Calculated properties

Rb₄TeSe (space group No. 123) by GGA-PBEsol → lowest optical phonon at the zone centre (negative if imaginary) 47.97 cm⁻¹, mean electronic relative permittivity 3.478, long-wavelength refractive index (mean over directions) 1.865, birefringence (extraordinary less ordinary index) 0.004
RuO2 (space group P42/mnm) by HSE → density of states within about 0.2 eV of the Fermi level 0.182 states/eV per atom
Ga₇AlN₈ (space group No. 156) by SCAN0 → calculated band gap 4.31 eV
SrCu2 (space group P6/mmm) by BEEF-vdW → lowest optical phonon at the zone centre (negative if imaginary) 113.7 cm⁻¹
AgBi₃O₆ (space group No. 10) by MACE-MPA-0 (machine-learned potential) → lowest optical phonon at the zone centre (negative if imaginary) 50.24 cm⁻¹
ZnTe (space group R3m) by r²SCAN → density 5.604 g/cm³, mean distance to the nearest neighbour 2.647 Å, lattice constant a 4.316 Å, lattice constant c 53.18 Å, mean distance from the Te site to its 4 nearest neighbours 2.648 Å; vs lab value: ZnTe (cubic, F-43m): density 5.636 g/cm³ (single crystal, 298 K)
CuCd₂As₂O₈ (space group No. 2) by GGA-PBEsol → transverse speed of sound in a polycrystal 2.069 km/s, elastic Debye temperature 289.3 K
Bi3AsS3Te3 (space group Pm) by r²SCAN+D3(BJ)-ATM → formation energy -0.26 eV per atom
gamma-TaNO by HSE → calculated smallest direct gap 3.626 eV; vs lab value: smallest direct gap 2.59 eV (powder, optical)
PtNiSi (space group No. 156), +1.2% uniaxial strain parallel to [1-100] by r²SCAN → mean transverse strain -0.467 %
NaNiO₂ (space group No. 14) by r²SCAN → largest spin moment on one atom 0.865 μB; vs lab value: NaNiO2 (monoclinic Jahn-Teller distorted layered structure, C2/m): ordered moment 1 μB (powder, for Ni, neutron diffraction)
BaSbO3 (space group P-1) by r²SCAN → formation energy -2.20 eV per atom
InGa₂P₂As (space group No. 119), at 3 GPa by vdW-DF3-opt2 → calculated smallest direct gap 0.708 eV
LaPtCu₄ (space group No. 216) by r²SCAN → phonon-limited resistivity at 300 K 33.7 μΩ cm
PdNiTe₄ (space group No. 10), shear strain of +2.25% between the [001] and [010] directions by r²SCAN+D3(BJ) → lowest optical phonon at the zone centre (negative if imaginary) 71.74 cm⁻¹
Na₂AgCl₃ (space group No. 71), under biaxial strain of +2% in the (001) plane, other dimensions fixed by PBE0 → lowest optical phonon at the zone centre (negative if imaginary) 48.81 cm⁻¹